Computed values

PET-OMAD-S (machine-learned potential) gives Cu4Ag3In3Sn2 (space group Cm) a volume of 19.3 Å³/atom.
r2SCAN meta-GGA predicts that DyTaO4 (space group P2/c) (remark: not the ground state) has a volume of 12.3 Å³/atom. Experimentally, it has a volume of 12.36 Å³/atom (diffraction).
rev-vdW-DF2 gives OsOBr2 (space group Immm) a volume of 21.0 Å³/atom.
PET-OMAD-S (machine-learned potential) gives PtPd4AgAu3 (space group Imm2) a volume of 15.5 Å³/atom.
HISS gives V14PdIr (space group Pm-3m) a volume of 13.0 Å³/atom.
r2SCAN meta-GGA predicts that LuAg2O4 (space group I4_1/a) has a volume of 12.2 Å³/atom.
DFT (PBEsol) predicts that ScRuIn (space group P-62m) has a volume of 18.2 Å³/atom.
r2SCAN meta-GGA predicts that 4H-Ag (space group P63/mmc) has a volume of 17.3 Å³/atom. Experiment gives it a volume of 18.04 Å³/atom (diffraction).
GAM predicts that InGaAl4Sb4As2 (space group Cm) has a volume of 29.8 Å³/atom.
PET-OMat-S+D3(BJ) (machine-learned potential) predicts that TiSnPtS4Se2 (space group Cm) (remark: doubtful: it relaxed to a cell whose proportions differ from the given one's by over 8%) has a volume of 20.1 Å³/atom.
r2SCAN-L predicts that Hf3Ti2W (space group Cmmm) has a volume of 19.6 Å³/atom.
HSE06 hybrid DFT predicts that SrBiO3 (space group R-3) has a volume of 15.6 Å³/atom. In experiments on SrBiO3 (P21/c), the volume is 15.38 Å³/atom (diffraction).
WC gives Ag6AsPO6 (space group R3) a volume of 13.6 Å³/atom.
DFT (PBEsol) gives Rb3RhCl6 (space group P-3m1) a volume of 33.7 Å³/atom.
DFT (PBEsol) gives ZnCoTe2O6 (space group P2_1/c) a volume of 11.7 Å³/atom.
SOGGA gives NiMoAlB2 (space group C2/m) a volume of 10.3 Å³/atom.
DFT (PBEsol) gives CdHg2Te3 (space group I-4m2) a volume of 34.4 Å³/atom.
r2SCAN meta-GGA gives BaPbCa2Te4 (space group P4/mmm) a volume of 36.5 Å³/atom.
DFT (PBEsol) predicts that TaMo2CN2 (space group P-6m2) has a volume of 10.2 Å³/atom.
r2SCAN+rVV10 gives Sn2GeBr6 (space group P-31m) a volume of 32.3 Å³/atom.
BEEF-vdW gives ordered LaZnAl0.5In0.5 (space group Cm) a volume of 24.9 Å³/atom.
DFT (PBEsol) gives Li2Ba2ThS5 (space group C2/m) a volume of 24.1 Å³/atom.
EAM (force field) gives TaCu2 (space group P6/mmm) a volume of 13.7 Å³/atom.
DFT (PBEsol) predicts that Ni2ZnSn3Pb (space group Cm) has a volume of 19.8 Å³/atom.